First-principles data

With HSE06@PBE, we obtain for PbGeS3 (space group P2_1/c, No. 14) a calculated smallest direct gap of 2.684 eV. Experiment gives it a band gap of 2.4 eV (monoclinic).

Calculations on a neutral Ti vacancy in MoSi2-type ZnTi2 (27-atom cell, Zn-rich growth conditions) with GGA-PBEsol (remark: doubtful: it includes the strain energy of another functional's geometry) yield a formation energy of 2.21 eV.

Calculations on a Ge dopant on a P site (site 1 of 3) in ordered GaP0.75As0.25 (space group R3m, No. 160) (1 of 12 replaced) with GGA-PBEsol (remark: doubtful) yield a net spin moment of the cell of 0.428 μB and a largest spin moment on one atom of 0.063 μB.

With HSE, we obtain for the (11-20) surface of Pb2SeTe (space group R-3m) (8.9 Å film) a calculated smallest direct gap of 1.452 eV. Experiment gives bulk PbSe0.5Te0.5 (alloy, Fm-3m) a band gap of 0.3 eV (300 K, optical gap).

With r²SCAN+D3(BJ), we obtain for the (11-20) surface of ZnGeO3 ilmenite (t_film = 5.0 Å) a surface energy of 1.46 J/m2.

Calculations on Cl substituting for N in Zr2CN (space group R-3m) (1 in 7) with SevenNet-0 (machine-learned potential) yield a substitution energy of 2.01 eV.

With GGA-PBEsol, we obtain for the (110) surface of B2 MgY (space group Pm-3m) (8.1 Å film) a density of states within about 0.2 eV of the Fermi level of 1.260 states/eV per atom.

With r²SCAN+D3(BJ), we obtain for a nanosheet of Hf3S2Se2Te2 (space group C2/m, No. 12) (1-layer) an electron affinity of 4.92 eV.

With GGA-PBEsol, we obtain for a neutral As vacancy (site 3 of 6) in Ga5AlAs6 (space group P3m1) (48-atom cell, from the pure elements) a formation energy of 2.87 eV.

With HSE06@PBE, we obtain for the (11-20) surface of BiTlSeTe (space group R3m, No. 160) (t_film = 6.6 Å) a calculated band gap of 0.61 eV.

Calculations on bct C (space group I4/mmm, No. 139) with DFT-LDA yield a lattice constant a of 4.330 Å and a lattice constant c of 2.484 Å.

With GGA-PBEsol, we obtain for a Bi dopant on a Si site (next to 1 Si and 3 Sn) in Si3CSn2 (space group P3m1, No. 156) (1 of 12 replaced) a substitution energy of 1.00 eV.

With GGA-PBEsol, we obtain for the (11-20) surface of ordered ZnSe0.4Te0.6 (space group R3m, No. 160) (t_film = 6.3 Å) a mean distance to the nearest neighbour of 2.493 Å, a distance between the film's outermost nuclei of 4.740 Å and a shortest distance between two atoms of 2.379 Å.

Calculations on a Ti dopant on an Y site in YF3 (space group Pnma, No. 62) (dopant: Ti, 25%) with GGA-PBE yield a net spin moment of the cell of 1 μB and a largest spin moment on one atom of 0.711 μB.

With SevenNet-0 (machine-learned potential), we obtain for an O dopant on a C site in Nb3CN2 (space group P-6m2, No. 187) (1 of 4 replaced) a substitution energy of -3.22 eV.

Calculations on V substituting for W (site 2 of 2) in W2Mo2SSe7 (space group P3m1) (1 in 6) with DFT-LDA (remark: doubtful) yield a net spin moment of the cell of 0.475 μB and a largest spin moment on one atom of 0.217 μB.

Calculations on the (11-20) surface of wurtzite ZnO (t_film = 8.2 Å) with HSE06@PBE yield an electron affinity of 4.63 eV. As measured, the (11-20) surface of ZnO (P63mc) has an electron affinity of 4.38 eV ((11-20) face).

With r²SCAN, we obtain for Ni2GeSi (space group P21) a formation energy of -0.20 eV/atom.

With GGA-PBEsol, we obtain for Y2CaTeSe3 (space group Pm, No. 6) a density of 4.768 g/cm³, a mean distance to the nearest neighbour of 2.856 Å, a lattice constant a of 7.042 Å, a lattice constant b of 4.155 Å, a lattice constant c of 7.185 Å and a β of the conventional cell of 105.2 °.

With GGA-PBEsol, we obtain for NiCoO3 (space group R-3, No. 148) a density of states within about 0.4 eV of the Fermi level of 0.534 states/eV per atom, a spin polarisation near the Fermi level of 43.70 % and a largest spin moment on one atom of 0.751 μB.

Calculations on the (11-20) surface of BaTaSbO6 (space group P312) (5.4 Å film) with HSE06@PBE yield an ionization energy of 7.68 eV.

Calculations on the (001) surface of Al4GeO8 (space group C2/m, No. 12) (t_film = 15.1 Å) with LAK (remark: doubtful: it includes the strain energy of another functional's geometry) yield a surface energy of 1.69 J/m2.

With GGA-PBE, we obtain for the (001) surface of RbF (space group Fm-3m, No. 225) (t_film = 8.2 Å) a surface energy of 0.16 J/m2.

Calculations on CoMo2 (space group I4/mcm, No. 140) with GGA-PBEsol yield a density of states within about 0.2 eV of the Fermi level of 1.056 states/eV per atom, a shear modulus (Hill average) of 118.1 GPa, a Young's modulus (Hill average) of 311.5 GPa, an elastic constant C11 of 428.4 GPa, an elastic constant C12 of 231.0 GPa and an elastic constant C13 of 196.9 GPa.